Simulation summary

Task: estimate the DFT-r2SCAN result for Mo3Sb in Pm-3n.
Answer: formation enthalpy 0.1 eV per atom

Q: What does DFT-r2SCAN give for BaSm2MgO5 in P4/mbm?
A: The formation enthalpy is -3.2 eV per atom.

Q: What does DFT-r2SCAN give for orthorhombic perovskite SrPbO3?
A: The formation enthalpy is -1.9 eV per atom.
Measurements on it find a formation enthalpy of -949.4 kJ/mol (powder, 298.15 K, isoperibol solution calorimetry in 6M HCl).

Task: estimate the r2SCAN+U+rVV10 result for FeGaO2Cl2 in P21.
Answer: formation enthalpy -1.5 eV per atom

Task: estimate the DFT-r2SCAN result for Ba3AlSnF5 in P63mc.
Answer: formation enthalpy -3.2 eV per atom

Q: What does DFT-r2SCAN give for Sr13Ti12GeO39 in R-3?
A: The formation enthalpy is -3.4 eV per atom.

Task: estimate the DFT-PBE result for NiAs-type IrTe.
Answer: formation enthalpy 0.1 eV per atom

Q: What does r2SCAN+rVV10 give for ZrTe2Se in P21/m?
A: The formation enthalpy is -1.0 eV per atom.

Task: estimate the rev-vdW-DF2 result for TlBaOBr in P21/m.
Answer: formation enthalpy -1.8 eV per atom

Q: What does r2SCAN+rVV10 give for InSbO4 in Cmmm?
A: The formation enthalpy is -1.8 eV per atom.

Task: estimate the DFT-r2SCAN result for SrRu2Ge2 in I4/mmm.
Answer: formation enthalpy -0.5 eV per atom

Q: What does DFT-r2SCAN give for Li2MgCl4 in Cmmm?
A: The formation enthalpy is -2.1 eV per atom.

Task: estimate the DFT-r2SCAN result for Hf3Te2 in I4/mmm.
Answer: formation enthalpy -0.7 eV per atom

Q: What does DFT-r2SCAN give for Nd3Lu4Mg13 in P4mm?
A: The formation enthalpy is -0.1 eV per atom.

Task: estimate the DFT-r2SCAN result for MoNi4 in I4/m.
Answer: formation enthalpy 0.0 eV per atom

Q: What does r2SCAN+rVV10 give for Na2EuYb2 in P-3m1?
A: The formation enthalpy is 0.1 eV per atom.

Task: estimate the DFT-HSE06 result for RbSnTeCl in Pmn21.
Answer: formation enthalpy -1.1 eV per atom

Q: What does r2SCAN+rVV10 give for LiSnBr3 in R3c?
A: The formation enthalpy is -1.2 eV per atom.

Q: What does DFT-r2SCAN give for Ca2PdTl in Fm-3m?
A: The formation enthalpy is -0.5 eV per atom.

Task: estimate the DFT-r2SCAN result for Pt5SiSb2 in I4/mcm.
Answer: formation enthalpy -0.2 eV per atom

Task: estimate the DFT-r2SCAN result for pyrochlore Nd2Ti2O7.
Answer: formation enthalpy -3.6 eV per atom

Task: estimate the DFT-PBE result for C14 Laves phase ThTc2.
Answer: formation enthalpy -0.1 eV per atom

Task: estimate the r2SCAN+rVV10 result for NbO2(NO3) in P21/m.
Answer: formation enthalpy -1.6 eV per atom

Q: What does HSE06+D3 give for SnGeO3 in R-3?
A: The formation enthalpy is -1.6 eV per atom.

Task: estimate the r2SCAN+rVV10 result for ThOBr2 in R3m.
Answer: formation enthalpy -2.9 eV per atom
Experimentally, ThOBr2 (phase not stated) has a formation enthalpy of -3.07 eV/atom (single crystal, 298 K).

Q: What does r2SCAN+rVV10 give for Li11Ta3O12F2 in C2/m?
A: The formation enthalpy is -2.8 eV per atom.

Q: What does DFT-r2SCAN give for BaNb2O3(PO4)2 in R-3c?
A: The formation enthalpy is -2.9 eV per atom.

Task: estimate the DFT-PBEsol result for ZrGeTe in P4/nmm.
Answer: formation enthalpy -0.9 eV per atom

Task: estimate the DFT-r2SCAN result for RbGaH2 in Cmcm.
Answer: formation enthalpy -0.3 eV per atom

Q: What does DFT-PBE give for BaIr2Sn2 in I4/mmm?
A: The formation enthalpy is -0.4 eV per atom.

Q: What does DFT-r2SCAN give for polar Dion–Jacobson phase CsNdNb2O7?
A: The formation enthalpy is -3.1 eV per atom.

Q: What does r2SCAN+rVV10 give for TlSbTe2 in R-3m?
A: The formation enthalpy is -0.2 eV per atom.